Computed values

* L12 Fe₃Ge, biaxial ε_∥ = +1.6%, (001) plane: HSE06 hybrid DFT density of states N(E) averaged over approximately E_F ± 0.2 eV 0.351 states/eV per atom, spin polarization near E_F -29.96 %, highest spin magnetic moment among all atomic sites 3.029 μ_B, strain energy per atom 2.592 meV per atom, average in-plane normal stress (+ tensile, − compressive) 2.145 GPa [measured: unstrained Fe3Ge (Pm-3m): ordered moment 2.2 μB (for Fe, by magnetisation measurements)]
* intermetallic Y₃Zn₂Ga (No. 123): r2SCAN+SOC density of states N(E) averaged over approximately E_F ± 0.2 eV 0.750 states/eV per atom
* intermetallic Ru₅Ni (No. 187), under uniaxial strain of +3.6% in the [11̄00] direction: HSE06 hybrid DFT density of states N(E) averaged over approximately E_F ± 0.2 eV 0.679 states/eV per atom, strain energy per atom 23.58 meV per atom, uniaxial stress (tension positive) 16.15 GPa
* NiCu3 (Pmmm): r2SCAN+rVV10 density of states N(E) averaged over approximately E_F ± 0.2 eV 0.503 states/eV per atom, mean Fermi speed 4.848 10⁵ m/s, free-carrier plasma energy averaged over all directions 6.146 eV, orientation-averaged ρλ product 8.189 10⁻¹⁶ Ω m², relative energy E_rel (reference: I4/mmm structure) -0.79 meV per atom
* TaNb4 (I4/mmm), on the lattice of TaMo4: r2SCAN+SOC density of states N(E) averaged over approximately E_F ± 0.2 eV 1.258 states/eV per atom
* scandium tin oxide (Sc₆Sn₂O) (No. 164): DFT (PBEsol) density of states N(E) averaged over approximately E_F ± 0.2 eV 1.152 states/eV per atom, Hill-averaged shear modulus G_H 53.41 GPa, VRH Young's modulus 133.3 GPa, second-order elastic constant C11 158.1 GPa, second-order elastic constant C12 54.41 GPa, second-order elastic constant C13 51.33 GPa
* LaRu₂Si₂N (No. 139), under uniaxial strain of +3% in the [110] direction: r2SCAN+SOC density of states N(E) averaged over approximately E_F ± 0.2 eV 0.204 states/eV per atom, strain energy per atom 8.137 meV per atom, uniaxial stress (tension positive) 5.491 GPa
* rock-salt GaTe (No. 225): DFT (PBEsol) density of states N(E) averaged over approximately E_F ± 0.2 eV 0.398 states/eV per atom, mean Fermi speed 11.49 10⁵ m/s